Cu2BeSiTe4 (I-42m, No. 121) by r2SCAN+rVV10 => calculated energy band gap 0.32 eV
NaFeF4 (sodium tetrafluoroferrate(III)) (P-1, No. 2) by PBE => cell volume per atom 13.9 Å³/atom; vs expt.: NaFeF4 (P21/c): volume 12.99 Å³/atom (diffraction)
Tl3CdSbO5 (C2/m) by DD-r2SCANH with spin-orbit coupling => DD-r2SCANH minimum direct gap minus fundamental gap 0.29 eV
CrSi2 (chromium disilicide) (I4/mmm, No. 139) by r²SCAN => net magnetization 0.00 μ_B/atom
NaAgPb2 (Cmcm, No. 63) by r²SCAN => mass density 8.33 g cm⁻³, energy of cohesion 2.42 eV per atom, density of states at the Fermi energy 0.39 per eV per atom
Mn(SeO3)2 (manganese(IV) selenite) (P2_1/c, No. 14) by r2SCAN+U => mass density 4.08 g cm⁻³
Ba6V2W2O17 (R-3m, No. 166) by r²SCAN => mass density 6.24 g cm⁻³, energy relative to competing phases 4 meV atom⁻¹, energy of cohesion 6.19 eV per atom
FeF4 (iron(IV) fluoride) (P2_1/c, No. 14) by HSE06 => E_f -2.08 eV per atom